Calculated properties

Task: estimate the PBE result for Ba3SiS in Pm-3m.
Answer: density 3.675 g/cm³, mean distance to the nearest neighbour 3.235 Å, lattice constant a 5.975 Å and mean distance from the S site to its 6 nearest neighbours 2.988 Å

Q: What does PBE give for Al2MnNi in #123 (-1.5% biaxial strain parallel to (100))?
A: The magnetic moment is 0.5 μB per atom.
Experimentally, unstrained Ni0.5Mn0.5Al (alloy, Pm-3m) has a saturation moment per atom of 0.385 μB (4 K, vibrating sample magnetometry).

Q: What does PW91 give for NbSiC2 in #156?
A: The volume is 12 Å³ per atom.

Q: What does LDA give for ThOSe in P4/nmm?
A: The volume is 18 Å³ per atom.
As measured, it has a volume of 19.10 Å³/atom (diffraction).